Calculated properties

formula & symmetry & system & method & remark & result & lab value \\
\hline
Ti2Mo2S7Te & P3m1 & neutral Mo-on-Ti antisite (6-fold site), 36-atom cell & r2SCAN+D3(BJ) & - & N(E) within ~0.4 eV of E$_F$ 0.312 states/eV per atom; spin polarization ratio near the Fermi energy 31.15 % & - \\
Ru$_4$Ti$_3$Zn & R-3m & (11-20) surface plane, d$_{slab}$ = 6.4 Å & r2SCAN & - & γ$_{surf}$ 2.5 J/m^2 & - \\
O$_9$PbSi$_4$ & P-6c2 & - & PBEsol & - & atomic volume 12 Å^3/atom & - \\
CuNiV$_2$ & P4/mmm & (110) surface plane, d$_{slab}$ = 5.3 Å & PBEsol & - & γ$_{surf}$ 2.7 J/m^2 & - \\
Ta (tantalum) & P6$_3$/mmc & (0001) surface plane, d$_{slab}$ = 9.3 Å & MS0 & - & calculated energy gap 0.0 eV & bulk Ta (Im-3m): band gap = 0 eV (a metal, no gap) \\
BrIPb & Pnma & (010) surface plane, d$_{slab}$ = 11.2 Å & r2SCAN & - & calculated energy gap 3.0 eV & - \\
GdP$_5$ & P2$_1$/m & (001) surface plane, d$_{slab}$ = 5.2 Å & HSE06 & doubtful: the cells may differ in a second way, such as a distortion that only some of them made, so their differences needn't come from the stated change & calculated energy gap 0.0 eV & - \\
C$_2$GaNb$_3$ & P6$_3$/mmc & Hf atom occupying a Nb lattice site (Hf$_{\mathrm{Nb}}$) (3-fold site), substitution level 1/24 & TM & - & N(E) within ~0.4 eV of E$_F$ 0.319 states/eV per atom & - \\
AuCs$_3$Ge$_4$ & Pmmn & (100) surface plane, d$_{slab}$ = 7.1 Å & r2SCAN+D3(BJ) & - & calculated energy gap 1.1 eV & - \\
Ti2Ni2CuAl5 & P4/mbm & - & MACE-MPA-0 (machine-learned potential) & - & frequency of the lowest Γ-point optical mode (negative values denote imaginary frequencies) 69.55 1/cm & - \\
YB & R-3m & - & SG4 & - & N(E) within ~0.4 eV of E$_F$ 0.732 states/eV per atom & - \\
PtSSn & Pca2$_1$ & neutral Sn antisite on the Pt site (Sn$_{\mathrm{Pt}}$), supercell size: 24 atoms & HSE06 & - & calculated largest E$_g$ near the Fermi energy 0.405 eV; calculated energy separation between the highest filled and lowest empty states 0.405 eV & - \\
BiI$_6$Na$_2$Tl & R3 & neutral Na-site vacancy (V$_{\mathrm{Na}}$) (site 2 of 2), supercell size: 30 atoms & PBEsol & doubtful: the moment doesn't fit the electron count, so bands are partly filled on this k-mesh & net μ$_{spin}$ per cell 0.555 Bohr magnetons; maximum local spin moment 0.100 Bohr magnetons & - \\
GaInY$_2$Zn$_8$ & Immm & - & r2SCAN & - & atomic volume 18 Å^3/atom & - \\
TaTi3Si2Ge2 & Pmm2 & - & rev-vdW-DF2 & - & N(E) within ~0.4 eV of E$_F$ 0.570 states/eV per atom & - \\
FeIr$_5$ & Cm & (010) surface plane, d$_{slab}$ = 6.8 Å & LDA & - & electron work function 4.7 eV & - \\
BrClZr & - & isolated sheet & HSE06 & - & calculated largest E$_g$ near the Fermi energy 1.046 eV; calculated energy separation between the highest filled and lowest empty states 1.046 eV & - \\
HgZn2SSe2 & I-4m2 & (100) surface, 8.0 Å film & LDA & - & VBM depth below vacuum 5.6 eV & - \\
SnGe4O9 & C2 & - & LDA & - & calculated largest E$_g$ near the Fermi energy 3.264 eV; calculated energy separation between the highest filled and lowest empty states 3.264 eV & - \\
MoSSe$_3$W & P2$_1$/m & - & HSE06+D3 & - & atomic volume 20 Å^3/atom & - \\
C$_7$Hf$_4$Zr$_3$ & R3m & neutral Hf-site vacancy (V$_{\mathrm{Hf}}$) (site 2 of 4), 42-atom cell, chemical potentials of the pure elements & r2SCAN & - & E$_{form}$ 9.9 eV & - \\
Ag$_2$InSr$_2$ & C2/c & (100) surface plane, d$_{slab}$ = 10.2 Å & r2SCAN+D4 & doubtful: it includes the strain energy of another functional's geometry & γ$_{surf}$ 0.7 J/m^2 & - \\
Cu$_2$SSe$_2$Si & Cmc2$_1$ & - & HSE06 & - & m$_e$* 0.20 m₀ & - \\
Ga$_2$In$_3$Te$_5$ & C2/m & - & PBEsol & - & formation energy per atom -0.3 eV per atom & - \\
AsSc$_2$Se & P4/mmm & neutral As antisite on the Sc site (As$_{\mathrm{Sc}}$) (next to 4 As and 2 Se), 32-atom cell, chemical potentials of the pure elements & BEEF-vdW & - & E$_{form}$ 4.4 eV & - \\
AlGaS$_2$Se & Cm & (010) surface plane, d$_{slab}$ = 7.5 Å & HSE06 & - & calculated E$_g$^dir 3.092 eV & - \\
B$_2$Ba$_2$MgO$_6$ & R-3m & - & r2SCAN+D3(BJ) & - & calculated largest E$_g$ near the Fermi energy 5.644 eV; calculated energy separation between the highest filled and lowest empty states 5.644 eV & - \\
Se$_5$V & Cmcm & isolated sheet, 1 monolayer & MACE-MPA-0 (machine-learned potential) & doubtful: it includes the strain energy of another functional's geometry & formation energy per atom -0.3 eV per atom & - \\
Rh$_9$W$_2$Zn & P4/mmm & In atom occupying a Zn lattice site (In$_{\mathrm{Zn}}$), substitution level 1/4 & SOGGA & - & N(E) within ~0.4 eV of E$_F$ 0.763 states/eV per atom & - \\
Ba4Sn2Bi5 & P2/m & - & r2SCAN & - & N(E) within ~0.4 eV of E$_F$ 0.452 states/eV per atom & - \\
Ge$_2$Pd$_2$Th & I4/mmm & (100) surface plane, d$_{slab}$ = 8.5 Å & MS-PBEl & - & N(E) within ~0.2 eV of E$_F$ 0.732 states/eV per atom & - \\
C$_2$SeSnTi$_4$ & P-6m2 & - & r2SCAN & - & lattice parameter a 3.215 Å; length of lattice vector c 12.67 Å; mass density 6.047 g/cm³; mean nearest-neighbour distance 2.311 Å; shortest interatomic distance d$_{min}$ 2.147 Å & - \\